Calculated properties

## Bi5SbSe3Te6, freestanding sheet
HSE results
lattice constant a: 4.279 Å
lattice constant b: 11.35 Å
height between the outermost atoms: 7.416 Å

## Mg2GaSbN4 (Pmn2_1), sodium-on-magnesium substitution (Na_Mg), 1 in 8
r²SCAN results
lattice constant a: 6.511 Å
lattice constant b: 5.954 Å
lattice constant c: 5.384 Å
mean distance from the doped site to its 4 nearest neighbours: 2.277 Å
change in volume per atom: 1.633 %

## Ti3Nb2Ru6Al (Pmm2), V substituting for Ti (next to 8 Ru), 1 in 6
r²SCAN results
lattice constant a: 3.089 Å
lattice constant b: 6.149 Å
lattice constant c: 9.217 Å
mean distance from the doped site to its 8 nearest neighbours: 2.650 Å
change in volume per atom: -0.687 %

## ZrTaIr2Si2 (P2_1/m), germanium-on-silicon substitution (Ge_Si) (9-fold site), 1 in 8
r²SCAN results
lattice constant a: 6.487 Å
lattice constant b: 3.887 Å
lattice constant c: 7.339 Å
mean distance from the doped site to its 9 nearest neighbours: 2.650 Å
change in volume per atom: 0.663 %

## Th5Pb3 (P63/mcm), Ge substituting for Pb, 1 in 12
r²SCAN results
lattice constant a: 9.508 Å
lattice constant c: 6.514 Å
mean distance from the doped site to its 11 nearest neighbours: 3.407 Å
change in volume per atom: -1.095 %

## Nb2Mo2CN3 (P2/m)
r²SCAN results
lattice constant a: 5.102 Å
lattice constant b: 2.946 Å
lattice constant c: 5.519 Å

## Ga2Al4P3As3 (Pm)
r²SCAN results
lattice constant a: 6.817 Å
lattice constant b: 3.938 Å
lattice constant c: 9.648 Å

## kesterite Cu2ZnGeTe4, aluminum-on-germanium substitution (Al_Ge), 1 in 5
r²SCAN results
lattice constant a: 6.017 Å
lattice constant c: 11.98 Å
mean distance from the doped site to its 4 nearest neighbours: 2.633 Å
change in volume per atom: -0.328 %

## MoO3 (Cc)
GGA-PBEsol results
lattice constant a: 9.312 Å
lattice constant b: 5.371 Å
lattice constant c: 5.438 Å
density: 4.302 g/cm³
mean distance to the nearest neighbour: 1.764 Å
β of the conventional cell: 125.2 °
experimental value: MoO3 (Pnma): density 4.7 g/cm³ (298 K)

## Sc2PbZrO6 (Pmn2_1)
HSE results
lattice constant a: 7.904 Å
lattice constant b: 5.776 Å
lattice constant c: 5.461 Å

## Ti4CrAlN2 (P-6m2)
GGA-PBEsol results
lattice constant a: 2.933 Å
lattice constant c: 13.42 Å

## Na2In2SiS6 (Cc), Se substituting for S (site 1 of 6), 1 in 24
HSE results
lattice constant a: 12.05 Å
lattice constant b: 8.002 Å
lattice constant c: 12.39 Å
mean distance from the doped site to its 4 nearest neighbours: 2.724 Å
change in volume per atom: 0.847 %

## NiAs-type TiS, selenium-on-sulfur substitution (Se_S), 4.17% Se
r²SCAN results
lattice constant a: 3.275 Å
lattice constant c: 6.428 Å
mean distance from the doped site to its 6 nearest neighbours: 2.550 Å
change in volume per atom: 0.674 %

## cubic TiS2, erbium-on-titanium substitution (Er_Ti), 1 in 16
GGA-PBEsol results
lattice constant a: 9.709 Å
mean distance from the doped site to its 6 nearest neighbours: 2.633 Å
change in volume per atom: 2.809 %

## Cd2Zn3Te5 (Cm), gallium-on-cadmium substitution (Ga_Cd) (site 2 of 2), 1 in 6
r²SCAN results
lattice constant a: 14.81 Å
lattice constant b: 4.420 Å
lattice constant c: 10.89 Å
mean distance from the doped site to its 4 nearest neighbours: 2.803 Å
change in volume per atom: 0.043 %

## CsFeMo2O8 (P-3)
r²SCAN results
remark: not the ground state
lattice constant a: 5.563 Å
lattice constant c: 8.222 Å

## TiNbC (R3m)
r²SCAN results
lattice constant a: 3.115 Å
lattice constant c: 14.66 Å
density: 6.180 g/cm³
mean distance to the nearest neighbour: 2.135 Å
shortest distance between two atoms: 2.111 Å

## Ca11LaAg8Ga4 (I4/mmm)
r²SCAN results
lattice constant a: 7.299 Å
lattice constant c: 22.55 Å

## CuZn (R-3m), under +1.5% of biaxial strain in the (111) plane
GGA-PBEsol results
lattice constant a: 4.182 Å
lattice constant c: 5.005 Å

## LaMo23Ir8 (I-4m2)
r²SCAN results
lattice constant a: 10.03 Å
lattice constant c: 10.01 Å

## MoSi7C8 (I-4m2)
r²SCAN results
lattice constant a: 6.259 Å
lattice constant c: 8.851 Å

## TaNbN2 (P-3m1), S substituting for N, 5.56% S
r²SCAN results
lattice constant a: 2.941 Å
lattice constant c: 5.919 Å
mean distance from the doped site to its 6 nearest neighbours: 2.381 Å
change in volume per atom: 2.382 %

## Pt3Ni5Ge3Si5 (Cm)
r²SCAN results
lattice constant a: 10.67 Å
lattice constant b: 6.977 Å
lattice constant c: 7.918 Å

## Cu2HfTe3 (C2/m)
GGA-PBEsol results
lattice constant a: 20.06 Å
lattice constant b: 4.009 Å
lattice constant c: 7.173 Å
density: 8.009 g/cm³
mean distance to the nearest neighbour: 2.608 Å
β of the conventional cell: 98.17 °
experimental value: a = 20.188, b = 4.054, c = 7.216 Å (crystal structure determination, on the paper's own axes)

## Hf2NiAg3 (P4mm)
GGA-PBEsol results
lattice constant a: 3.412 Å
lattice constant c: 8.701 Å
density: 12.12 g/cm³
mean distance to the nearest neighbour: 2.748 Å
shortest distance between two atoms: 2.666 Å

## GaS (R-3m), chromium-on-sulfur substitution (Cr_S), 7.14% Cr
rVV10 results
lattice constant a: 3.661 Å
lattice constant c: 22.57 Å
mean distance from the doped site to its 3 nearest neighbours: 2.703 Å
change in volume per atom: -2.823 %

## BaFeO3 (Pm-3m), cobalt-on-iron substitution (Co_Fe), 25% Co
GGA-PBEsol results
lattice constant a: 3.879 Å
mean distance from the doped site to its 6 nearest neighbours: 1.976 Å
change in volume per atom: -0.386 %

## HfGe2 (P3_212), zirconium-on-hafnium substitution (Zr_Hf), 1 in 9
r²SCAN results
lattice constant a: 5.108 Å
lattice constant c: 7.024 Å
mean distance from the doped site to its 10 nearest neighbours: 2.886 Å
change in volume per atom: 0.345 %

## Ti2VMo5N4 (Pmm2)
r²SCAN results
lattice constant a: 4.191 Å
lattice constant b: 4.236 Å
lattice constant c: 7.954 Å

## MgCo6P4 (P-6m2), carbon-on-phosphorus substitution (C_P) (9-fold site), 1 in 12
r²SCAN results
lattice constant a: 6.508 Å
lattice constant c: 3.266 Å
mean distance from the doped site to its 9 nearest neighbours: 2.146 Å
change in volume per atom: -1.952 %

## WRh3 (I4/mmm)
r²SCAN results
lattice constant a: 3.835 Å
lattice constant c: 15.33 Å
density: 14.51 g/cm³
mean distance to the nearest neighbour: 2.671 Å
shortest distance between two atoms: 2.670 Å

## Sn3GeS4Se4 (P2/m), chlorine-on-sulfur substitution (Cl_S) (next to 3 Sn), 1 in 8
r2SCAN+D3(BJ) results
lattice constant a: 6.156 Å
lattice constant b: 3.711 Å
lattice constant c: 12.78 Å
mean distance from the doped site to its 3 nearest neighbours: 2.780 Å
change in volume per atom: 1.439 %